Calculated properties

Within DFT (r2SCAN), Rh3Zn2In2 (space group C2/m) is found to have a mean atomic volume of 16 A^3/atom.
LaPd2BiAs (space group P4/nmm, no. 129) was studied in DFT (r2SCAN), where its mean atomic volume equals 22 A^3/atom.
Within DFT (r2SCAN), Ce8MnS17 (space group C2/m) is found to have a mean atomic volume of 23 A^3/atom.
Within DFT (r2SCAN), K2Sn(SO4)2 (space group R-3m, no. 166) is found to have a mean atomic volume of 14 A^3/atom.
Hf2TiPd4Sb4 (space group Pm) was studied in DFT (r2SCAN), where its mean atomic volume equals 20 A^3/atom.
Sr4Fe3MoO12 (space group Im-3m, no. 229) was studied in r²SCAN+U, where its mean atomic volume equals 12 A^3/atom.
Hf3ZnO (space group Cmcm, no. 63) was studied in DFT (r2SCAN), where its mean atomic volume equals 16 A^3/atom.
KPb2MoF8 (space group P2/m, no. 10) was studied in r²SCAN+U, where its mean atomic volume equals 16 A^3/atom.
Zr4GeC2 (space group Cmcm, no. 63) was studied in DFT (r2SCAN), where its mean atomic volume equals 16 A^3/atom.
Within DFT (r2SCAN), KTbCu2F8 (space group I422) is found to have a mean atomic volume of 14 A^3/atom.
Within DFT (r2SCAN), V3Co5 (space group Cmmm) is found to have a mean atomic volume of 11 A^3/atom.
SrCuScSe3 (space group Cmcm, no. 63) was studied in DFT (r2SCAN), where its mean atomic volume equals 23 A^3/atom.
Within DFT (r2SCAN), RaZrV2O8 (space group P-3m1, no. 164) is found to have a mean atomic volume of 17 A^3/atom.
SrMg2 (space group Imma, no. 74) was studied in DFT (r2SCAN), where its mean atomic volume equals 33 A^3/atom. When SrMg2 (P63/mmc) is measured, the volume is 31.40 Å³/atom (diffraction).
Y2O3 (yttrium oxide) (space group Pbca, no. 61) was studied in DFT (r2SCAN), where its mean atomic volume equals 14 A^3/atom. In the lab, Y2O3 (Ia-3) shows a volume of 14.89 Å³/atom (diffraction).
Within r²SCAN+rVV10, LaCeAg2Sb4 (space group P4mm, no. 99) is found to have a mean atomic volume of 26 A^3/atom.